6R-S2Ta, -1.5% (0001) biaxial strain by rev-vdW-DF2 => atomic volume 18.5 Å³/atom; vs expt.: unstrained S2Ta (Fmm2): volume 35.06 Å³/atom (diffraction)
Br4GeK2 in I4/mmm, No. 139 by PBE0 => atomic volume 35.7 Å³/atom
Cu4MgP2 in R-3m, No. 166 by SevenNet-0 (machine-learned potential) => atomic volume 13.8 Å³/atom
Cd3Mg2Te5 in I-4m2, No. 119 by r2SCAN+D4 => atomic volume 34.2 Å³/atom
H5Rb2Ti in P4/mmm, No. 123 by PBEsol => atomic volume 18.9 Å³/atom
PbHfO3 in Amm2 by PET-MAD-S 1.6+D3(BJ) (machine-learned potential) => atomic volume 14.2 Å³/atom; vs expt.: PbHfO3 (Pbam): volume 14.12 Å³/atom (diffraction)
Se3Sn4Ta4Te in I4mm, No. 107, -2% (001) biaxial strain by HSE06+D3(BJ) => atomic volume 20.7 Å³/atom
MoPt3 in R-3m, No. 166 by r²SCAN => atomic volume 15.3 Å³/atom
C4TaTiV2 in C2/m, No. 12 by r²SCAN => atomic volume 9.8 Å³/atom
MgMoO6Te in P21212, No. 18, +2% (001) biaxial strain by rev-vdW-DF2 => atomic volume 13.6 Å³/atom; vs expt.: unstrained MgMoO6Te (P21212): volume 13.12 Å³/atom (296 K, diffraction)
Au5Mo3 in Cmmm, No. 65, at 6 GPa by r²SCAN => atomic volume 16.3 Å³/atom
BBi2Ni6 in Fm-3m, No. 225 by PBEsol => atomic volume 12.8 Å³/atom
GeO8Zr3 in I-42m, No. 121, -0.8% [001] uniaxial strain by PBEsol => atomic volume 10.8 Å³/atom; vs expt.: unstrained GeO8Zr3 (I-42m): volume 10.91 Å³/atom (diffraction)
Mn3Se6V in R-3, No. 148, -1.6% (0001) biaxial strain by PBEsol => atomic volume 17.5 Å³/atom
Li7Ni2 in P-31m, No. 162 by MACE-MPA-0 (machine-learned potential) => atomic volume 14.8 Å³/atom
VTe in Cmcm by AM05 => atomic volume 21.2 Å³/atom; vs expt.: VTe (P63/mmc): volume 20.61 Å³/atom (diffraction)
HfZrSi2C4 in P3m1, +4.5% biaxial strain in the (0001) plane by r²SCAN => atomic volume 14.0 Å³/atom
WCoNi2Al4 in P4/mmm by PBEsol => atomic volume 12.6 Å³/atom
Bi2SbZr in Cmc21, No. 36 by MACE-MPA-0 (machine-learned potential) => atomic volume 26.9 Å³/atom
CoNi3Si4V4 in Pmm2, No. 25, at 6 GPa by r²SCAN => atomic volume 13.0 Å³/atom
HfU2 in P6/mmm, No. 191 by PBEsol => atomic volume 19.6 Å³/atom
AsIn2PS6 in Pmmm, No. 47 by PBEsol => atomic volume 23.2 Å³/atom
Si2H2Cl4 in P21/c, at 1 GPa by rVV10 => atomic volume 20.6 Å³/atom
BaNiP2V in I-4m2, No. 119, -2% (001) biaxial strain by PBEsol => atomic volume 18.3 Å³/atom
scheelite-type O4SiZr by MS-PBEl => atomic volume 10.0 Å³/atom; vs expt.: volume 9.81 Å³/atom (diffraction)
IrMoO5 in Amm2, No. 38, at 6 GPa by r²SCAN => atomic volume 12.7 Å³/atom
cubic double perovskite Ba2O6WZn by PET-OMAD-S (machine-learned potential) => atomic volume 13.3 Å³/atom; vs expt.: volume 13.37 Å³/atom (diffraction)
Ti3Se5 in C2/c, +1.2% uniaxial strain along [010] by PBEsol => atomic volume 19.9 Å³/atom
tetragonal CaO3Ti in I4/mcm, No. 140, -0.75% [110] uniaxial strain by r2SCAN+D3(BJ) => atomic volume 11.0 Å³/atom; vs expt.: unstrained CaO3Ti (I4/mcm): volume 11.76 Å³/atom (298 K, diffraction)
Ni3PdSn3 in Cm by MACE-MPA-0 (machine-learned potential) => atomic volume 17.0 Å³/atom
Ni2PdPtSi4Zr4 in Pm, No. 6 by MACE-MPA-0 (machine-learned potential) => atomic volume 17.7 Å³/atom
Ru2CoAl4 in R-3m by vdW-DF3-opt1 => atomic volume 14.2 Å³/atom